{"formula": "trigonal Cd2ZnS2Se", "sg": "P3m1, #156", "case": "P = 3 GPa", "xc": "PBEsol", "hole conductivity effective mass (directional harmonic mean) [mₑ]": 0.265}
{"formula": "K4ThS4", "sg": "C2/m", "xc": "LDA", "remark": "doubtful", "hole conductivity effective mass (directional harmonic mean) [mₑ]": 1.700}
{"formula": "tetragonal Zr5Mn4Ru intermetallic", "sg": "P4/mmm, #123", "case": "lattice parameters set to Nb5Mn4Ru values", "xc": "mBEEF", "remark": "doubtful", "total magnetic moment per atom [Bohr magnetons per atom]": 0.11}
{"formula": "MgBeSi2As4", "sg": "I-4", "case": "-3% biaxial strain in the (001) plane, other dimensions held", "xc": "MN15", "computed minimum direct energy gap [eV]": 2.927, "strain-induced change in total energy [meV/atom]": 21.93, "mean biaxial stress (tension positive) [GPa]": -5.759}
{"formula": "rhombohedral nickel cobalt hafnium oxide (NiCo2HfO6)", "sg": "R3, #146", "case": "+0.8% (0001) biaxial strain", "xc": "PBEsol", "remark": "doubtful", "hole conductivity effective mass (directional harmonic mean) [mₑ]": 3.419}
{"formula": "tetragonal KIF", "sg": "I4/mmm, #139", "xc": "HSE06", "computed minimum direct energy gap [eV]": 2.470, "elastic stiffness coefficient c11 [GPa]": 35.38, "elastic stiffness coefficient c12 [GPa]": 3.51, "elastic stiffness coefficient c13 [GPa]": 12.45, "elastic stiffness coefficient c33 [GPa]": 59.96, "elastic stiffness coefficient c44 [GPa]": -1.47}
{"formula": "rhombohedral Mg2MnGa3 intermetallic", "sg": "R-3m, #166", "xc": "r²SCAN", "E_f [eV per atom]": -0.20}
{"formula": "tetragonal hafnium nickel zinc germanide (HfNi4Zn2Ge)", "sg": "P4/mmm, #123", "xc": "PBEsol", "remark": "without LO-TO splitting", "maximum zone-center phonon frequency (no LO-TO splitting) [cm-1]": 252}
{"formula": "orthorhombic potassium calcium tantalum oxide (KCaTa2O6)", "sg": "Cmmm, #65", "xc": "HSEsol", "density of states within about 0.2 eV of the Fermi energy [states/eV per atom]": 0.134}
{"formula": "ZrPd2PtSi4", "sg": "Pm", "xc": "MACE-MPA-0 (machine-learned potential)", "min. optical phonon freq. at Γ (imag. as negative) [cm-1]": 59.28}
{"formula": "tetragonal strontium iridium indium germanide (Sr2Ir4InGe3)", "sg": "P-4m2, #115", "xc": "mBEEF", "remark": "doubtful: it includes the strain energy of another functional's geometry", "E_f [eV per atom]": -0.55}
{"formula": "rhombohedral Al5P2As2Sb", "sg": "R3m, #160", "xc": "GFN1-xTB (tight binding)", "average volume per atom [Å^3/atom]": 22.1}
{"formula": "trigonal LaScAg2Cd2P4", "sg": "P3m1, #156", "xc": "r²SCAN", "hole conductivity effective mass (directional harmonic mean) [mₑ]": 0.227}
{"formula": "Sn3Se4Te2", "sg": "P3m1", "xc": "HSE06+D3(BJ)", "remark": "doubtful: it includes the strain energy of another functional's geometry", "E_f [eV per atom]": -0.08}
{"formula": "monoclinic Zn2Si2P3Sb", "sg": "C2, #5", "xc": "PBEsol", "computed minimum direct energy gap [eV]": 0.787}
{"formula": "V2Ir3Cd", "sg": "P4/mmm", "xc": "PET-OMAD-S (machine-learned potential)", "incompressibility [GPa]": 223}
{"formula": "monoclinic ZrVS3Se", "sg": "Pm, #6", "case": "[010] axis strained uniaxially by +1.5%", "xc": "HISS", "remark": "doubtful: the cells may be in different spin or electronic states, so their differences needn't come from the stated change", "maximum site-projected spin moment [μ_B]": 1.184}
{"formula": "tetragonal barium zirconium tin oxide (Ba2ZrSnO6)", "sg": "P4/mmm, #123", "experimental value": "BaZr0.5Sn0.5O3 (alloy, Pm-3m): band gap 4.2 eV (UV-vis diffuse reflectance at room temperature)", "xc": "HISS", "computed minimum direct energy gap [eV]": 6.391}
{"formula": "trigonal thallium magnesium bismuth iodide (TlMgBiI6)", "sg": "P312, #149", "xc": "r²SCAN", "remark": "without LO-TO splitting", "maximum zone-center phonon frequency (no LO-TO splitting) [cm-1]": 193}
{"formula": "monoclinic MoTa2Nb4 intermetallic", "sg": "C2/m, #12", "case": "P = 9 GPa", "xc": "r²SCAN", "average volume per atom [Å^3/atom]": 16.9}
{"formula": "Pb2Sn2MgSe5", "sg": "R3m", "case": "on the lattice of Pb2Sn2MgS5", "xc": "r²SCAN", "mean nearest-neighbour (NN) spacing [Å]": 2.848, "average Se-site bond length (6 nearest neighbors) [Å]": 2.889}
{"formula": "tetragonal Ir3CuAl4 intermetallic", "sg": "I4/mmm, #139", "case": "ordering with I4/mmm symmetry, 42% of pairs unlike", "xc": "HSE06", "remark": "doubtful: it includes the strain energy of another functional's geometry", "E_f [eV per atom]": -0.93}
{"formula": "hexagonal hafnium mononitride", "sg": "P-62m, #189", "case": "+1.5% (0001) biaxial strain", "experimental value": "unstrained HfN (Fm-3m): volume 11.53 Å³/atom (diffraction)", "xc": "SevenNet-l3i5 (machine-learned potential)", "average volume per atom [Å^3/atom]": 13.2}
{"formula": "triclinic InSeCl7", "sg": "P1, #1", "case": "P = 4 GPa", "xc": "HSE06+D3", "maximum first-shell In–neighbour separation r_max [Å]": 2.373, "relative volume change [%]": -20.77}